Calculated properties

* zinc carbonate (#167), at the lattice parameters of MnCO₃: PBE0 computed smallest direct gap 7.028 eV
* klockmannite CuSe (P63/mmc), +2.4% biaxial strain in the (0001) plane: PBEsol density of states within about 0.4 eV of the Fermi level 0.362 states/eV per atom
* TiTe2 (Fd-3m): MACE-MPA-0 (machine-learned potential) volume 28 Å³/atom [expt.: TiTe2 (P-3m1): volume 26.76 Å³/atom (diffraction)]
* CuTiS2 (R-3m): PBEsol volume 17 Å³/atom
* CrTiC₂ (#166): PBEsol density of states within about 0.2 eV of the Fermi level 0.473 states/eV per atom, mean Fermi velocity 2.914 10⁵ m/s
* TiSiC₂ (#186), +2% (0001) biaxial strain: PBE lowest optical phonon at the zone centre (negative if imaginary) 112.8 cm⁻¹
* Ga₃AlO₆ (#148): r2SCAN density 5.864 g/cm³, mean distance to the nearest neighbour 1.903 Å, lattice constant a 4.936 Å, lattice constant c 26.75 Å, mean distance from the Ga site to its 6 nearest neighbours 2.000 Å
* Sn₂TiS₆ (#164), +2.4% (0001) biaxial strain: PBE+D3(BJ) lattice constant a 3.664 Å, lattice constant c 16.85 Å, density 4.048 g/cm³, mean distance to the nearest neighbour 2.548 Å, shortest distance from Ti to its first shell of neighbours 2.481 Å, longest distance from Ti to its first shell of neighbours 2.481 Å
* γ-titanium aluminide: PBEsol elastic constant C13 91.22 GPa, elastic constant C33 176.7 GPa, elastic constant C44 120.5 GPa
* aluminum nitride: mBJ+SOC computed smallest direct gap 5.210 eV [expt.: band gap 6.28 eV (wurtzite, 300 K)]
* Al₂SeS (#160): PBE0@PBE computed band gap 2.6 eV
* NbCoNiSi2 (I-4m2): PET-OMat-S (machine-learned potential) (remark: without LO-TO splitting) highest zone-center phonon 530 cm-1
* BST50 (#25), at a pressure of 6 GPa: PBEsol (remark: without LO-TO splitting) highest zone-center phonon 754 cm-1
* NbTa₂AsO₁₀ (#38): r²SCAN+D3(BJ) (remark: doubtful: it includes the strain energy of another functional's geometry) formation energy -2.4 eV/atom
* TaHfSi₂O₈ (#12), -0.75% (100) biaxial strain: PBE+D3(BJ) energy relative to the unstrained cell 1.549 meV/atom, mean in-plane stress, positive in tension -2.682 GPa
* SiGe7 (P3m1), -1.5% uniaxial strain along [0001]: Tersoff (force field) lowest optical phonon at the zone centre (negative if imaginary) 73.21 cm⁻¹
* LaB12Si (P4/mmm): PBEsol volume 10 Å³/atom
* Y₂Ge₂O₅ (#164): LDA computed band gap 0.7 eV
* PbHgSSe (#156): TPSS (remark: doubtful: it includes the strain energy of another functional's geometry) formation energy -0.2 eV/atom
* molysite (ferric chloride) (#148): LDA (remark: doubtful) electron effective mass 2.50 m_e
* alpha-cadmium indium selenide, ε_biax = +1% in the (001) plane, all other strains zero: MACE-MPA-0 (machine-learned potential) energy relative to the unstrained cell 1.249 meV/atom, mean in-plane stress, positive in tension 0.640 GPa
* AlIn₄As₅ (#82): PBE volume 28 Å³/atom
* NiFeMo (#11): PBE lattice constant a 4.721 Å, lattice constant b 7.637 Å, lattice constant c 4.722 Å, β of the conventional cell 119.9 °
* Fe₂OS (#12): PBEsol density of states within about 0.4 eV of the Fermi level 0.506 states/eV per atom, largest spin moment on one atom 3.029 μB
* SnSr₃I₈ (#156): optB88-vdW volume 44 Å³/atom
* In₂Zr₃Ba₃C₂ (#115): revTPSS computed band gap 0.0 eV
* NiZrSi₂ (#31), -1.5% (100) biaxial strain: PBEsol lattice constant a 3.898 Å, lattice constant b 5.560 Å, lattice constant c 5.100 Å, density 6.193 g/cm³, mean distance to the nearest neighbour 2.442 Å, shortest distance from Zr to its first shell of neighbours 2.654 Å
* MnSe (R-3m), +2% biaxial strain in the (0001) plane, other dimensions held: PBE magnetic moment 0.0 μB/atom
* ZrSn₃S₄Se₄ (#164): rev-vdW-DF2 hole mass (harmonic mean over directions) 0.603 m_e
* Nb₅Ta₃N₈ (#156): MACE-MPA-0 (machine-learned potential) lowest optical phonon at the zone centre (negative if imaginary) 48.41 cm⁻¹
* Cd₃PAs (#25), at the lattice parameters of Cd₃PSb: PBEsol mean distance to the nearest neighbour 2.739 Å, mean distance from the As site to its 6 nearest neighbours 2.815 Å
* TiZrSr₂O₆ (#225): PBEsol electron effective mass 0.58 m_e